high-temperature monoclinic BiPO4 | r²SCAN | shear modulus: 36.6 GPa | Young's modulus: 91.6 GPa | Poisson ratio: 0.25 | density: 6.20 g/cm³ | hydrostatic bulk modulus: 54.9 GPa | universal anisotropy index: 2.6; vs observed: density = 6.323 g/cm³; BiPO4 (monazite-type monoclinic (phase II), P21/c): bulk modulus = 101 GPa (300 K, high-pressure powder XRD)
BaLa2O4 (space group Pnma) | HSE | calculated band gap: 4.54 eV
barium palladium germanide (BaPd4Ge) (space group C2/m) | r²SCAN | nearest neighbours (Pd–Ge): 2.46 Å | nearest neighbours (Ba–Pd): 3.08 Å
intermetallic Sc2CuAg (space group P4/mmm) | r²SCAN | states at the Fermi level: 0.66 per eV per atom
scandium manganese phosphide (ScMnP) (space group P-62m) | r²SCAN | mean interband ε2 from 800 to 2500 nm: 25
AgCO2 (space group P21/c) | HSE | calculated least direct gap: 4.06 eV | calculated band gap with spin-orbit coupling: 3.99 eV
Y6Rh5In (space group Immm) | r²SCAN | absorption of a small sphere in water (400 to 700 nm): 23 μm²/μm³ | absorption of a small sphere in water (700 to 1350 nm): 6.9 μm²/μm³
lithium thallium titanium bromide (LiTl2TiBr6) (space group C2/m) | r²SCAN+U+rVV10 | net moment: 0.00 μB/atom
thallium silver fluoride (TlAg6F12) (space group R-3) | HSE | sizes of the largest moments within atomic spheres (Ag): 0.33 μB | sizes of the largest moments within atomic spheres (F): 0.13 μB
BaAg3Sn2 (space group C2/m) | r²SCAN | interband ε2 (0.5 eV): 49 | interband ε2 (0.75 eV): 27 | interband ε2 (1 eV): 19 | interband ε2 (1.25 eV): 18 | interband ε2 (1.5 eV): 17 | interband ε2 (2 eV): 15
cesium silver calcium bromide (Cs3Ag2CaBr9) (space group P-3m1) | r²SCAN+rVV10 | states at the Fermi level per eV per atom of its element (Ag 4d): 0.57 | states at the Fermi level per eV per atom of its element (Ca 3d): 0.077 | states at the Fermi level per eV per atom of its element (Br 4p): 0.31
Ni2Pt2Cu (space group Immm) | r²SCAN | states at the Fermi level per eV per atom of its element (Ni 3d): 0.90 | states at the Fermi level per eV per atom of its element (Pt 5d): 0.62 | states at the Fermi level per eV per atom of its element (Cu 3d): 0.25